DFT results

PBEsol gives intermetallic Ti4Ru in R-3m a lowest optical phonon frequency at Γ (imaginary shown as negative) of 164.1 cm^-1, an optical reflectivity at a wavelength of 589 nm of 58.25 %, a 589 nm refractive index of 3.992, an extinction coefficient k at 589 nm of 3.651, a 193 nm refractive index of 0.847 and an extinction coefficient k at 193 nm of 2.368.
r2SCAN gives Mo2Si (molybdenum silicide) in P-31m (+0.75% (0001) biaxial strain) a volume per atom of 18 Å³/atom.
rev-vdW-DF2 predicts that HfZrSe2Te2 in P-3m1 has a calculated energy gap of 0.0 eV.
r2SCAN gives intermetallic Ti3Ni2Cu in P-3m1 a N(E) within ~0.2 eV of EF of 1.179 states/eV per atom.
SCAN+rVV10 predicts that intermetallic Ti4MnCu in P4/mmm has a N(E) within ~0.2 eV of EF of 1.094 states/eV per atom.
r2SCAN+D3(BJ) predicts that C7H9NO2S in P1 (+0.75% biaxial strain in the (100) plane) has a longest center-to-vertex distance in the C coordination polyhedron of 1.497 angstrom and an ε⊥ (normal to the (100) plane) of -0.705 %.
PBEsol gives TaMnNiRh in I-4m2 (-0.75% uniaxial strain along [001]) a volume per atom of 13 Å³/atom.
DD-r2SCANH predicts that C6H2Cl2O4 in P2_1/c (-1% (001) biaxial strain) has a calculated lowest direct bandgap of 3.337 eV.
revTPSS predicts that Sr2CuPd3P4 in P-4m2 (-1.5% biaxial strain in the (001) plane) (remark: doubtful) has a N(E) within ~0.2 eV of EF of 0.329 states/eV per atom.
r2SCAN+rVV10 predicts that Hf3Rh5 in Pbam has a N(E) within ~0.4 eV of EF of 0.448 states/eV per atom.
r2SCAN predicts that Cu3Se2 (copper selenide) in R32 has a volume per atom of 17 Å³/atom. In the lab, Cu3Se2 (P-421m) shows a volume of 17.54 Å³/atom (diffraction).
PET-OMat-S (machine-learned potential) predicts that intermetallic Ti4CoCu3 in Pmm2 has a lowest optical phonon frequency at Γ (imaginary shown as negative) of 96.23 cm^-1.